| Formula | Symmetry | System | Theory | Remark | CBM depth below vacuum [eV] | experiment |
|---|---|---|---|---|---|---|
| orthorhombic Mg2S5Zn3(100) slab | #44 | 5.8 Å thick film | HSE06 hybrid DFT | - | 2.9 | - |
| rhombohedral AlAs2Ga4P3(11-20) slab | #160 | 7.8 Å thick film | r2SCAN+SOC | - | 4.1 | - |
| triclinic CuC3NH4I | #2 | 2D sheet, 1L nanosheet | DFT-LDA | - | 3.7 | - |
| orthorhombic Mg3S2Se(100) slab | #71 | 9.3 Å thick film | r2SCAN meta-GGA | - | 3.3 | - |
| orthorhombic AgPSe(100) slab | #62 | 12.3 Å thick film | HISS+SOC | doubtful | 4.5 | - |
| rhombohedral Mg2SeTe(11-20) slab | #166 | 8.0 Å thick film | DFT (PBEsol) | - | 3.9 | - |
| trigonal CdSTe2Zn2(11-20) slab | #156 | 8.5 Å thick film | mBEEF | - | 3.8 | - |
| orthorhombic germanium selenide (GeSe) | #44 | (100) surface plane, 11.3 Å thick film | r2SCAN+rVV10 | - | 4.3 | GeSe (Pnma): electron affinity = 4.27 eV (ionisation energy less the band gap) |
| orthorhombic Ca2O4Pt(100) slab | #55 | 8.6 Å thick film | HISS+SOC | - | 3.7 | - |
| tetragonal FGaMoO4(100) slab | #129 | 13.6 Å thick film | SCAN+rVV10 | - | 5.0 | - |
| tetragonal AlAsIn4P4(100) slab | #119 | 4.1 Å thick film | HSE03 | - | 3.5 | - |
| wolframite-type scandium tantalate(110) slab | #13 | 7.3 Å thick film | HSE06 hybrid DFT | - | 2.7 | - |
| trigonal Ac2S2Te(11-20) slab | #164 | 7.3 Å thick film | TASK | - | 1.1 | - |
| Ag2TeS2Se | Cmc21 | (010) surface, 4.2 Å film | optB88-vdW | - | 4.0 | - |
| orthorhombic Cd3PbSe2Te2(010) slab | #38 | 5.0 Å thick film | r2SCAN meta-GGA | - | 4.2 | - |
| rhombohedral AsBr6KLi2(11-20) slab | #148 | 13.4 Å thick film | TASK | - | 3.6 | - |
| NaO2 | Pa-3 | (001) surface, 10.9 Å film | rVV10 | - | 3.4 | - |
| tetragonal AgGeInO4(100) slab | #82 | 5.4 Å thick film | HSE06 hybrid DFT | - | 5.4 | - |
| KHI2 | I4/mcm | (100) surface, 3.9 Å film | HSE06 hybrid DFT | - | 1.9 | - |
| rhombohedral lanthanum lutetium oxide (LaLuO3) | #148 | (10-11) surface plane, 9.6 Å thick film | r2SCAN meta-GGA | - | 0.8 | - |
| scandium aluminate perovskite(100) slab | - | 5.2 Å thick film | HISS | - | 2.1 | - |
| orthorhombic AlRbS2(110) slab | #40 | 7.8 Å thick film | HSE06 hybrid DFT | - | 2.4 | - |
| SrSiAs2 | I-42d | (110) surface, 7.5 Å film | r2SCAN meta-GGA | - | 2.8 | - |
| monoclinic monocalcium aluminate (CaAl2O4) | #11 | (010) surface plane, 9.4 Å thick film | revTPSS | - | 1.2 | - |